First-principles data

Q: What does B3LYP give for zircon-type ytterbium orthovanadate?
A: The μ_spin(Yb) is 0.99 μB.

Q: What does DFT-HSE06 give for Pd3Pb in Pm-3m?
A: The unit cell dimension a is 4.073 Å.
As measured, Pd3Pb (Pm-3m) has a = 4.022 Å (ordered Cu3Au type).

Q: What does DFT-r2SCAN give for hexagonal close-packed osmium?
A: The longitudinal elastic wave velocity is 5.98 km/s and the Debye temperature θD is 483 K.
Experimentally, it has a longitudinal speed of sound of 5750 m/s (polycrystal, 293 K) and a Debye temperature of 500 K (compiled low-temperature limit).

Task: estimate the optB88-vdW result for cattierite (cobalt disulfide).
Answer: G_iso 71.0 GPa, aggregate Young's modulus 177 GPa, Poisson's ratio (polycrystalline average) 0.249, C11 212 GPa, C12 70.1 GPa and C13 70.1 GPa

Task: estimate the DFT (LDA) result for orthorhombic germanium disulfide.
Answer: unit cell dimension a 11.645 Å, b 22.194 Å and lattice parameter c 6.670 Å
Experiment gives it a = 11.66, b = 22.34, c = 6.86 Å (diffraction, on the paper's own axes).

Task: estimate the revPBE+D3 result for half-Heusler zirconium nickel tin.
Answer: theoretical bandgap energy 0.54 eV
Experimentally, it has a band gap of 0.46 eV (activation of high-temperature resistivity).

Task: estimate the r2SCAN, Reuss's bound, as under hydrostatic pressure result for stibnite (antimony trisulfide).
Answer: bulk elastic modulus 18 GPa
Experiment gives it a bulk modulus of 26.9 GPa (pressure-volume equation of state).

Q: What does DFT-PBEsol give for La₂ZrS₅ in Pnma?
A: The enthalpy of formation is -2.07 eV atom⁻¹.

Task: estimate the G₀W₀@r2SCAN, plus r2SCAN's shift by spin-orbit coupling result for CsCdInTe₃ in C2/c (geometry optimized at the r²SCAN+rVV10 level).
Answer: theoretical bandgap energy 2.34 eV
In experiments on CsCdInTe3 (C2/c), the band gap is 1.78 eV (monoclinic).

Q: What does HSE06+D3 give for cobalt niobate in Pbcn (remark: D3 may have made this false)?
A: The enthalpy of formation is -2.48 eV atom⁻¹.

Q: What does r2SCAN+D3 give for cadmium oxide in Fm3̄m?
A: The cell volume per atom is 12.9 Å³ per atom.
Experiment gives CdO (Fm-3m) a volume of 12.95 Å³/atom (diffraction).

Q: What does rVV10 give for w-indium nitride?
A: The unit cell dimension a is 3.597 Å and the lattice parameter c is 5.828 Å.
Experimentally, it has a = 3.544, c = 5.718 Å (wurtzite).

Q: What does rev-vdW-DF2 give for K₂PdSe₁₀ in Pbam?
A: The unit cell dimension a is 8.265 Å, the b is 16.380 Å and the lattice parameter c is 11.040 Å.

Task: estimate the revPBE+D3 result for CsBiGeS₄ in P2₁/c.
Answer: cell volume per atom 27.9 Å³ per atom
When it is measured, the volume is 28.72 Å³/atom (153 K, diffraction).

Q: What does vdW-DF2 give for Heusler Ru₂MnGe?
A: The enthalpy of formation is -0.11 eV atom⁻¹.

Q: What does DFT-PBEsol give for cubic Laves phase GdFe₂?
A: The cell volume per atom is 15.0 Å³ per atom.

Q: What does HSE06+D3 give for antimony trifluoride in Ama2?
A: The theoretical bandgap energy is 5.74 eV.
Experiment gives it an optical gap of 4.3 eV (UV-vis-NIR absorption edge).

Task: estimate the AM05 result for kesterite-type copper zinc germanium selenide.
Answer: cell volume per atom 21.6 Å³ per atom
Experiment gives Cu2ZnGeSe4 (I-42m) a volume of 21.73 Å³/atom (diffraction).

Q: What does r2SCAN+D4 give for hexagonal Laves phase YOs₂?
A: The unit cell dimension a is 5.261 Å and the lattice parameter c is 8.894 Å.
In experiments on YOs2 (P63/mmc), a = 5.307, c = 8.786 Å (MgZn2 type (C14)).

Task: estimate the PBE+D3 result for perovskite rubidium manganese fluoride.
Answer: high-frequency dielectric constant 2.67
In experiments on it, the electronic permittivity is 2.09 (single crystal, infrared reflectivity at room temperature).

Task: estimate the B3LYP result for HoRh in Pm-3m (remark: 4f moments left out).
Answer: μ_spin(Rh) 0.00 μB

Task: estimate the DFT-r2SCAN result for C1b MnNiSb.
Answer: μ_spin(Mn) 3.89 μB
In the lab, MnNiSb (F-43m) shows an ordered moment of 3.85 μB (half-Heusler, for Mn, spin moment only, XMCD sum rules).

Q: What does BLYP give for tetragonal diiron boride in I4/mcm?
A: The cell volume per atom is 9.4 Å³ per atom.
In experiments on it, the volume is 9.24 Å³/atom (diffraction).

Task: estimate the r2SCANh result for siderite (FeCO3) in R-3c.
Answer: enthalpy of formation -1.56 eV atom⁻¹
When it is measured, the formation enthalpy is -747.68 kJ/mol (siderite, 298 K).